First-principles data

At the G0W0 with spin-orbit coupling level, Be2Cd5O7 (C2) shows a calculated band gap of 2.1 eV. At the DFT-r2SCAN level, WNb4SiB2 (I4/mcm) shows a calculated band gap of 0.0 eV. At the DFT-r2SCAN level, LaTiClF6 (P21/m) shows a calculated band gap of 3.3 eV. According to DFT-HSE06, ZnNdAsO (R-3m) (remark: 4f levels left out) has a calculated band gap of 1.2 eV. When ZnNdAsO (P4/nmm) is measured, the band gap is 1.9 eV (optical). According to r2SCAN+rVV10, LiAgF4 (Cmc21) has a calculated band gap of 1.5 eV. According to DFT-HSE06, AlNiF7 (P21) has a calculated band gap of 2.2 eV. According to DFT-HSE06, chalcopyrite-type CuPN2 has a calculated band gap of 3.3 eV. At the DFT-r2SCAN level, Mo2TlO5 (C2/m) shows a calculated band gap of 0.0 eV. At the DFT-r2SCAN level, MgPtO4H2 (P42/m) shows a calculated band gap of 1.3 eV. According to DFT-HSE06, ZnMoN2 (P63/mmc) has a calculated band gap of 1.3 eV. At the DFT-HSE06 level, YBiSc2B4O12 (P-1) shows a calculated band gap of 5.3 eV. At the DD-RSH-CAM with spin-orbit coupling level, Al2InScO6 (P-3m1) shows a calculated band gap of 6.0 eV. According to DFT-HSE06, Cu3PSe3S (Cm) has a calculated band gap of 1.5 eV. At the HSEsol level, GaIn16Ba24P31 (P1) shows a calculated band gap of 0.5 eV. At the DFT-HSE06 level, orthorhombic perovskite GaGdO3 shows a calculated band gap of 5.7 eV. According to DFT-r2SCAN, TiRh2Zn (Fm-3m) has a calculated band gap of 0.0 eV. According to G0W0 with spin-orbit coupling, ZnCs4Se3 (P-1) has a calculated band gap of 3.6 eV. At the DFT-HSE06 level, InBaKP2 (Pbcm) shows a calculated band gap of 1.8 eV. At the DFT-HSE06 level, WBSe3 (P-3m1) shows a calculated band gap of 1.6 eV. According to r2SCAN+rVV10, HfTh2O6 (Immm) has a calculated band gap of 4.4 eV. At the DFT-HSE06 level, V2CaO5 (Pmmn) shows a calculated band gap of 3.3 eV. According to DFT-HSE06, WTaCsO5F2 (P1) has a calculated band gap of 4.1 eV. According to DFT-HSE06, AgBi2SbO10Te2 (P-1) has a calculated band gap of 3.9 eV. At the DD-r2SCANH with spin-orbit coupling level, W10Pb9BaO40 (I-4) shows a calculated band gap of 5.1 eV.